When a two-dimensional structure of GaTe (2L, θ = 0°, Te-over-hollow registry) is calculated with DFT (LDA) (remark: doubtful), the VBM depth below vacuum is 5.06 eV.
We ran DFT-r2SCAN on tetragonal Ru2IrCo in I4/mmm, no. 139 and found that its density of states within about 0.4 eV of the Fermi energy is 1.207 states/eV per atom.
We ran DFT-PBEsol on orthorhombic CdHgZn2Se2Te2 in Pmm2, no. 25 (superlattice with 2/2 periodicity) and found that its Hg–neighbour distance averaged over the 4 closest atoms is 2.725 Å.
We ran PET-OMat-S (machine-learned potential) on Ta2Nb2CN2 in I-4m2 (1 + 1 superlattice) and found that its V/N is 12.3 Å3/atom.
We ran DFT-PBEsol on monoclinic Pb2Sn2S2TeSe in Pm, no. 6 (superlattice with 1/1 periodicity) and found that its calculated VBM–CBM gap is 0.00 eV.
We ran MACE-MPA-0 (machine-learned potential) on orthorhombic InBAl2Sb2P2 in Pmm2, no. 25 and found that its G_Hill is 26.03 GPa and its isotropic Young's modulus in the Voigt–Reuss–Hill (VRH) scheme is 69.56 GPa.
We ran DFT-PBEsol on MnFePtNi in P4mm and found that its net spin moment is 1.81 μ_B/atom.
When a two-dimensional structure of VS2 is calculated with SevenNet-0 (machine-learned potential) (remark: doubtful: it includes the strain energy of another functional's geometry), the E_form is -0.84 eV atom⁻¹.
When Na6ZnSn2 in C2/m is calculated with SevenNet-l3i5 (machine-learned potential), the E_form is -0.19 eV atom⁻¹.
We ran DFT-HSE06 on a two-dimensional structure of ScSbTe3 (bilayer, 180° twist, Te above subsurface Te) (remark: doubtful: the step to a band edge, which was taken from another method's bands, may not hold here) and found that its conduction band minimum below the vacuum level is 3.34 eV.
When tetragonal BaSrTi2O6 in P4/mmm, no. 123 (superlattice with 1/1 periodicity) is calculated with rigid-ion Morse (force field), the V/N is 12.4 Å3/atom.
When orthorhombic TiMo2RuN2 in Imm2, no. 44 is calculated with rev-vdW-DF2, the density of states within about 0.4 eV of the Fermi energy is 0.571 states/eV per atom.
We ran DFT-PBEsol on rhombohedral NaLiTaNbO6 in R3, no. 146 (superlattice with 2/2 periodicity) and found that its V/N is 11.3 Å3/atom.
When a two-dimensional structure of BiSbSe2Te is calculated with DFT (LDA), the calculated VBM–CBM gap is 0.81 eV.
We ran rev-vdW-DF2 on a two-dimensional structure of CoBr2 (bilayer, 180° twist, Br above subsurface Br) (remark: doubtful: the run may have ended in a false, metastable or unconverged electronic or spin state) and found that its conduction band minimum below the vacuum level is 5.98 eV.
When a two-dimensional structure of SnSSe (double layer, interlayer rotation 180°, S–S eclipsed across the interface) is calculated with PBE+D3(BJ), the calculated VBM–CBM gap is 0.69 eV.
When a two-dimensional structure of Ga2SeS (bilayer, parallel stacking, Se over Ga) is calculated with SevenNet-l3i5+D3(BJ) (machine-learned potential), the interlayer binding energy of the bilayer is 0.296 J/m2.
When WZ AlAs is calculated with PW91, the V/N is 23.5 Å3/atom. As measured, AlAs (F-43m) has a volume of 22.67 Å³/atom (diffraction).
When orthorhombic Ta2AsP in Imm2, no. 44 is calculated with RPBE, the density of states within about 0.4 eV of the Fermi energy is 0.216 states/eV per atom.
When orthorhombic ZnTiCSe in Pmm2, no. 25 is calculated with DFT (LDA), the density of states within about 0.4 eV of the Fermi energy is 0.193 states/eV per atom and the max. Γ phonon freq. (computed cell) is 589.2 cm-1.
When orthorhombic MgGeAsP in I2_12_12_1, no. 24 (superlattice with 1/1 periodicity) is calculated with DFT-r2SCAN, the CBM effective mass is 0.40 m0.
We ran DFT-PBE on Li2CuAgF4 in P-6m2 (1 + 1 superlattice) (remark: doubtful: it includes the strain energy of another functional's geometry) and found that its E_form is -1.86 eV atom⁻¹.
We ran DFT (LDA) on a two-dimensional structure of GeScSbSe4 (two monolayers stacked with a 180° twist, selenium above antimony) and found that its VBM depth below vacuum is 5.21 eV.
We ran DFT-PBEsol on tetragonal Hf2Ti2CN in I-4m2, no. 119 (superlattice with 1/1 periodicity) and found that its ρ is 9.321 g/cc, its average distance from each atom to its closest neighbor is 2.146 Å, its lattice parameter a is 4.328 Å, its lattice constant c is 9.104 Å, its Ti–neighbour distance averaged over the 3 closest atoms is 2.155 Å and its Hf–neighbour distance averaged over the 3 closest atoms is 2.169 Å.